At the HSE06 level, cesium lithium fluoride (CsLi3F4) (#129) shows a computed band gap of 7.88 eV. At the r2SCAN level, bismuth tin iodide (BiSnI2) (#166) shows a computed band gap of 0.56 eV. At the PBE level, cesium strontium gallium fluoride (CsSrGaF6) (#216) shows a computed band gap of 6.13 eV. At the DD-r2SCANH level, ScNaSi2O6 (#60) shows a computed band gap of 9.09 eV. At the DD-r2SCANH with spin-orbit coupling level, barium lead fluoride (BaPb2F6) (#143) shows a computed band gap of 6.45 eV. At the HSE06 level, radium strontium hafnium oxide (RaSrHf2O6) (#65) shows a computed band gap of 5.35 eV. According to HSE06, K3BF6 (#225) has a computed band gap of 8.97 eV. At the HSE06 level, SrN2H6Cl2 (#12) shows a computed band gap of 6.39 eV. In experiments on Zn2VN3 (alloy, P63mc), the band gap is 2.15 eV (film, optical transmittance edge). At the HSE06 level, Zn2VN3 (Cmc21) shows a computed band gap of 2.35 eV. According to HSE06, Bi2CaIBr3 (#11) has a computed band gap of 1.70 eV. According to r2SCAN, ScBiCaBaO6 (#216) has a computed band gap of 2.66 eV. At the HSE06 level, cesium silver fluoride (CsAgF2) (#129) shows a computed band gap of 3.76 eV.